Computed values

According to r²SCAN+rVV10, Pb₂AlBr₇ (space group P31m, trigonal) has a density ρ of 4.75 g/cm³, an energy relative to competing phases of 63 meV/atom and a cohesive energy of 3.11 eV/atom.
At the DFT (PBE) level, U₄Ga₇Al₆ (space group Im-3m, cubic) shows a calculated band gap E_g of 0.00 eV.
Measurements on BaLaMn2O6 (A-site ordered perovskite, tetragonal, P4/mmm) find a saturation moment per atom of 0.6 μB (in 5 T field, magnetization). At the r²SCAN+U level, BaLaMn₂O₆ (space group Fm-3m, cubic) shows a largest atomic magnetic moment of 3.14 Bohr magnetons, a spontaneous magnetization of 0.68 T, a Fermi-level spin polarization magnitude of 100 % and an energy advantage of parallel spin alignment over the best alternative arrangement of 40 meV per magnetic atom.
According to r²SCAN+U, CoPa2O6 (space group C2/m) has a volume of 12.4 Å³ per atom.
When BiTeCl (P63mc) is measured, the band gap is 0.77 eV (an absorption edge that doping may raise slightly, at 5 K, by infrared transmission, on thin flakes). At the HSE06 hybrid DFT level, bismuth tellurium chloride (space group P6₃mc, hexagonal) shows a calculated band gap E_g of 1.83 eV.
At the r2SCAN meta-GGA level, MnFeO3 (space group I4/m) shows a largest atomic magnetic moment of 3.40 Bohr magnetons, a spontaneous magnetization of 0.19 T, a Fermi-level spin polarization magnitude of 100 % and an energy advantage of parallel spin alignment over the best alternative arrangement of -113.8 meV per magnetic atom.
At the r2SCAN meta-GGA level, V3Mo2GaC4 (space group P63/mmc) shows a volume of 10.7 Å³ per atom.
According to r²SCAN+rVV10, cesium dichloroiodate (space group R-3m, rhombohedral) has a calculated direct band gap of 2.74 eV.
At the r2SCAN meta-GGA level, caesium aluminate (space group Fd-3m, cubic) shows a formation energy of -2.79 eV/atom.
Experimentally, Cu2FeSnS4 (I-42m) has a formation enthalpy of -417.3 kJ/mol (298.15 K, calorimetry of reaction from binary sulfides). According to DFT (PBE), stannite copper iron tin sulphide has a formation energy of -0.35 eV/atom.
When ZnSc2Se4 (Fd-3m) is measured, the band gap is 1.35 eV (powder, diffuse reflectance). According to DFT-LDA, ZnSc2Se4 (space group Fd-3m) (compare: mixture) has a calculated LDA band gap of 0.00 eV.
At the r²SCAN+U level, Cs₂NiCoO₄ (space group I-4, tetragonal) shows a net spin moment of 0.12 μB/atom.
At the HSE06 hybrid DFT level, PaO₂I (space group P-3m1, trigonal) shows a calculated direct band gap of 1.92 eV.
According to r2SCAN meta-GGA, Rb₃NaSn (space group R-3m, rhombohedral) has a density ρ of 2.22 g/cm³, a cohesive energy of 1.38 eV/atom and a DOS(E_F) of 0.255 per eV per atom.
According to DFT (PBE), KAu₂Al₂ (space group I4/mmm, tetragonal) has a volume of 22.8 Å³ per atom.
At the r2SCAN meta-GGA level, NaMn₂As₂ (space group I4/mmm, tetragonal) shows a largest atomic magnetic moment of 3.73 Bohr magnetons, a spontaneous magnetization of 0.00 T, a Fermi-level spin polarization magnitude of 0.0 % and an energy advantage of parallel spin alignment over the best alternative arrangement of -309 meV per magnetic atom.
According to r²SCAN+rVV10, NaLaYb2O4 (space group I4/mmm) has a density ρ of 8.31 g/cm³, an energy relative to competing phases of 98 meV/atom and a cohesive energy of 5.71 eV/atom.
At the r²SCAN+rVV10 level, KAg3Se2 (space group C2/m) shows a formation energy of -0.48 eV/atom.
According to r2SCAN meta-GGA, Bi2Cu8S9 (space group R-3m) has a net spin moment of 0.00 μB/atom.
At the HSE06 hybrid DFT level, AgRhF₄ (space group Cmmm, orthorhombic) shows a calculated direct band gap of 2.77 eV.
At the r²SCAN+rVV10 level, LaSbTe (space group P4/nmm, tetragonal) shows a volume of 31.2 Å³ per atom.
According to r²SCAN+rVV10, Ni3V2O8 (space group Cmce) has a formation energy of -2.01 eV/atom.
According to r²SCAN+U, Rb2CrF4 (space group I4/mmm) (remark: the magnetic order is undecided) has a net spin moment of 0.57 μB/atom.
At the r²SCAN+rVV10 level, CsTaBr₂Cl₄ (space group C2/c, monoclinic) shows a density ρ of 4.27 g/cm³, an energy relative to competing phases of 5 meV/atom and a cohesive energy of 3.90 eV/atom.
As measured, BiSeI (Pnma) has a density of 7.16 g/cm³ (298 K, X-ray). At the rev-vdW-DF2 level, BiSeI (space group Pnma) shows a density ρ of 6.97 g/cm³ and an energy relative to competing phases of -11 meV/atom.
At the diffusion Monte Carlo on cohesion (with LDA's fixed nodes) level, selenious anhydride (space group P4₂/mbc, tetragonal) shows a cohesive energy E_coh from diffusion quantum Monte Carlo of 3.26 eV/atom.
At the r2SCAN meta-GGA level, Ni₃CoO₄ (space group R-3m, rhombohedral) shows a calculated direct band gap of 1.44 eV.
At the r2SCAN meta-GGA level, NaAcO₂ (space group C2/c, monoclinic) shows a calculated band gap E_g of 3.14 eV.
According to r2SCAN meta-GGA, niobium diboride (space group R-3m, rhombohedral) has a volume of 9.9 Å³ per atom.
According to r2SCAN meta-GGA, MnZnGe (space group Pnma, orthorhombic) has a formation energy of -0.01 eV/atom.
According to r²SCAN+U, KU₂O₆ (space group P4/nmm, tetragonal) has a density ρ of 6.69 g/cm³ and an energy relative to competing phases of 32 meV/atom.
At the HSE06 hybrid DFT level, LiAgNi₂F₆ (space group Immm, orthorhombic) shows a calculated direct band gap of 4.21 eV.